Q: What does PBEsol give for ThB12 (Fm-3m) (at 5 GPa)?
A: The atomic volume is 8.1 Å³/atom.

Task: estimate the rev-vdW-DF2 result for TiMo3Se3Te5 (P3m1, #156) ((0001) biaxial strain, ε_∥ = +3%, ε_⊥ = 0).
Answer: DOS within ~0.4 eV of E_F 0.269 states/eV per atom and average in-plane stress (σ_xx + σ_yy)/2 (tensile > 0) 4.276 GPa

Task: estimate the LDA result for SnGeSe2 (Cm, #8).
Answer: lowest q = 0 optical phonon frequency ν_opt (minus sign if imaginary) 34.98 1/cm

Task: estimate the PBE result for CdSiAs2 (R3m, #160) ((0001) biaxial strain, ε = +1.2%).
Answer: DOS within ~0.2 eV of E_F 0.275 states/eV per atom

Q: What does rigid-ion Morse (force field) give for Co2CrFe3O8 (R-3m, #166) ((0001) biaxial strain, ε = -0.75%)?
A: The atomic volume is 10.3 Å³/atom.

Task: estimate the r²SCAN result for CdCu3O4 (Pm) (+2.4% biaxial strain in the (001) plane).
Answer: N(E_F) 0.599 states/eV per atom

Q: What does HSE06 give for diamond-cubic Ge (Fd-3m, #227)?
A: The calculated band gap E_g is 0.18 eV.

In the lab, PdSn4 (Ccce) shows a = 6.441 Å (298 K, Bond X-ray diffractometry, on the paper's own axes).
Q: What does PBE give for PdSn4 (Ccce)?
A: The lattice parameter a is 6.540 Å, the length of lattice vector b is 11.67 Å, the length of lattice vector c is 6.530 Å, the D_calc is 7.749 g cm⁻³, the mean distance to the closest neighbouring atom is 2.826 Å and the shortest center-to-vertex distance in the Pd coordination polyhedron is 2.826 Å.